- GaScO3 (R-3c): WC G_H 73.47 GPa, VRH Young's modulus 191.3 GPa, c11 319.2 GPa, c12 161.3 GPa, c13 98.55 GPa
- PbSiGe2 (P-4m2), -0.5% uniaxial strain along [110]: AM05 total energy per atom referenced to zero strain 0.126 meV per atom, stress along the uniaxial loading direction (positive for tension) -0.286 GPa
- 1T-SnSSe, +2.4% biaxial strain in the (0001) plane, other dimensions held: r2SCAN+D3(BJ) calculated E_gap 1.0 eV [experiment: SnSSe (alloy, P-3m1): band gap = 1.59 eV (nanostructure, diffuse reflectance)]
- GaAlP2 (R3m): DFT-r2SCAN frequency of the lowest Γ-point optical mode (negative values denote imaginary frequencies) 99.43 cm^-1
- FePt2Pd (P4/mmm): PET-OMat-S (machine-learned potential) (remark: not the ground state) E_f -0.2 eV per atom
- InF3 (Pm-3m), -1.2% biaxial strain in the (001) plane: DFT-r2SCAN electron effective mass m* 0.44 m0
- scandium tantalate (Pc): SevenNet-0 (machine-learned potential) compression modulus 139 GPa
- TiSiS2 (Pmm2), +0.5% uniaxial strain along [100]: DFT (LDA) Fermi-level density of states 0.189 states/eV per atom, mean carrier speed at the Fermi energy 4.352 10⁵ m/s, stress along the uniaxial loading direction (positive for tension) 0.672 GPa
- PbSi3C2Ge2 (P3m1): DFT-PBEsol DOS within ~0.2 eV of E_F 0.175 states/eV per atom
- ZnSn (I-4m2): optB88-vdW (remark: without LO-TO splitting) highest optical phonon frequency at Γ 148 cm^-1
- VWN2 (Imm2): DFT-PBEsol DOS within ~0.2 eV of E_F 0.518 states/eV per atom, mean carrier speed at the Fermi energy 3.926 10⁵ m/s
- titanium dioxide (P4_2/mnm), on the lattice of GeO2: DFT-PBE calculated E_gap 2.0 eV [experiment: unstrained TiO2 (rutile, P42/mnm): band gap = 3.06 eV (298 K, stated as direct)]
- Bi7AsS4 (P3m1): r2SCAN+rVV10 (remark: doubtful: it includes the strain energy of another functional's geometry) E_f -0.2 eV per atom
- Hf2N2O (I4/mmm): MS2 calculated E_gap 2.1 eV
- Ga3Al5As8 (P3m1), P3m1 order with 12% unlike pairs: GFN1-xTB (tight binding) relative energy vs. the P3m1 ordering with 25% heteroatomic pairs 6.529 meV per atom
- Gd2AsO2 (I4/mmm): LAK volume 19 A^3/atom